Crystal & Space group & Theory & Remark & Result & experiment \\
\hline
TiNiCa$_2$O$_6$ & R$\bar{3}$, #148 & r2SCAN+U & - & calculated direct band gap 1.09 eV & - \\
BaLaSi4N7 & P63mc & DFT (r2SCAN) & - & calculated direct band gap 3.12 eV & - \\
haidingerite (CaHAsO$_4$·H$_2$O) & - & hybrid DFT (HSE06) & - & calculated direct band gap 6.28 eV; calculated fundamental gap including spin–orbit effects 6.28 eV & - \\
Ag$_2$CaGeS$_4$ & I222, #23 & hybrid DFT (HSE06) & - & calculated direct band gap 1.58 eV; calculated fundamental gap including spin–orbit effects 1.24 eV & - \\
MgF$_2$ & I4$_1$/amd, #141 & hybrid DFT (HSE06) & - & calculated direct band gap 9.78 eV; calculated fundamental gap including spin–orbit effects 9.45 eV & MgF2 (P42/mnm): band gap 12.4 eV (reflectance) \\
Ra6EuCl2F12 & P-6 & DFT (r2SCAN) & - & calculated direct band gap 1.06 eV; calculated fundamental gap including spin–orbit effects 0.76 eV & - \\
C12H20AuF6N4Sb & P-1 & hybrid DFT (HSE06) & - & calculated direct band gap 4.42 eV; calculated fundamental gap including spin–orbit effects 4.27 eV; calculated spin-orbit-corrected direct band-gap energy 4.34 eV & - \\
Al$_6$Cd$_4$O$_{12}$S & I$\bar{4}$3m, #217 & GW (G0W0 from r2SCAN) & - & calculated direct band gap 5.45 eV; quasiparticle residue at the top of the valence band 0.78; renormalisation factor Z at the conduction-band minimum 0.84; calculated fundamental gap including spin–orbit effects 5.41 eV; calculated spin-orbit-corrected direct band-gap energy 5.45 eV & - \\
RuC$_4$O$_4$F$_6$ & P$\bar{1}$, #2 & hybrid DFT (HSE06) & - & calculated direct band gap 2.11 eV & - \\
Cs2CuAuH6 & I4/mmm & hybrid DFT (HSE06) & - & calculated direct band gap 3.19 eV; calculated fundamental gap including spin–orbit effects 3.03 eV; calculated spin-orbit-corrected direct band-gap energy 3.22 eV & - \\
Mg3(BO3)F3 & P63/m & hybrid DFT (HSE06) & - & calculated direct band gap 7.61 eV; calculated fundamental gap including spin–orbit effects 7.59 eV & - \\
C$_{16}$H$_6$Cl$_2$N$_4$ & P2$_1$/c, #14 & hybrid DFT (HSE06) & - & calculated direct band gap 2.30 eV; calculated fundamental gap including spin–orbit effects 2.17 eV & - \\
SnZnCs$_2$Cl$_6$ & Fm$\bar{3}$m, #225 & r2SCAN+rVV10 & - & calculated direct band gap 2.92 eV; calculated fundamental gap including spin–orbit effects 2.08 eV & - \\
Cu$_2$GdKF$_8$ & I422, #97 & hybrid DFT (HSE06) & - & calculated direct band gap 5.62 eV & - \\
TbKRb$_2$F$_6$ & P2$_1$/c, #14 & hybrid DFT (HSE06) & 4f levels left out & calculated direct band gap 8.64 eV & - \\
PtTeSe4 & C2/m & hybrid DFT (HSE06) & - & calculated direct band gap 0.74 eV; calculated fundamental gap including spin–orbit effects 0.11 eV; calculated spin-orbit-corrected direct band-gap energy 0.76 eV & - \\
Sm$_2$CN$_3$Cl & Cmmm, #65 & hybrid DFT (HSE06) & 4f levels left out & calculated direct band gap 3.48 eV & - \\
C$_{16}$H$_{11}$BrO & Pc, #7 & hybrid DFT (HSE06) & - & calculated direct band gap 3.04 eV; calculated fundamental gap including spin–orbit effects 2.79 eV & - \\
ThRb$_2$F$_6$ & P$\bar{6}$2m, #189 & hybrid DFT (HSE06) & - & calculated direct band gap 8.79 eV; calculated fundamental gap including spin–orbit effects 8.62 eV; calculated spin-orbit-corrected direct band-gap energy 8.73 eV & - \\
Al$_2$GeS$_4$ & Cccm, #66 & DFT (r2SCAN) & - & calculated direct band gap 2.40 eV & - \\
Tm$_2$PrRb$_3$Se$_6$ & C2/m, #12 & r2SCAN+rVV10 & 4f levels left out & calculated direct band gap 2.67 eV & - \\
NaPH$_2$Se$_2$ & C2/m, #12 & hybrid DFT (HSE06) & - & calculated direct band gap 3.12 eV; calculated fundamental gap including spin–orbit effects 3.06 eV & - \\
CSO$_3$ClF$_3$ & P2$_1$/c, #14 & hybrid DFT (HSE06) & - & calculated direct band gap 6.62 eV; calculated fundamental gap including spin–orbit effects 6.61 eV & - \\
V$_4$O$_3$F$_9$ & P1, #1 & hybrid DFT (HSE06) & - & calculated direct band gap 2.51 eV & - \\
Na$_7$O$_2$BrCl$_2$ & I4/mmm, #139 & hybrid DFT (HSE06) & - & calculated direct band gap 3.46 eV; calculated fundamental gap including spin–orbit effects 3.44 eV & - \\
C12H10CuN12 & P-1 & hybrid DFT (HSE06) & - & calculated direct band gap 3.82 eV & - \\
C$_4$H$_4$ClN$_3$ & Cmce, #64 & r2SCAN+rVV10 & - & calculated direct band gap 2.55 eV & - \\
TcInI$_6$ & C2/m, #12 & hybrid DFT (HSE06) & - & calculated direct band gap 1.52 eV & - \\
AlCuBr$_2$Cl$_2$ & C2, #5 & hybrid DFT (HSE06) & - & calculated direct band gap 4.40 eV; calculated fundamental gap including spin–orbit effects 4.36 eV & AlCuBr2Cl2 (alloy, P-42c): optical gap 4.39 eV (diffuse reflectance onset) \\
CoNaRbBr$_4$ & P2$_1$/m, #11 & hybrid DFT (HSE06) & - & calculated direct band gap 4.24 eV & - \\
PuBaCl$_6$ & R$\bar{3}$, #148 & r2SCAN+rVV10 & - & calculated direct band gap 1.27 eV; calculated fundamental gap including spin–orbit effects 1.28 eV & - \\
C2H5N3OS & P21/c & hybrid DFT (HSE06) & - & calculated direct band gap 4.91 eV; calculated fundamental gap including spin–orbit effects 4.86 eV & - \\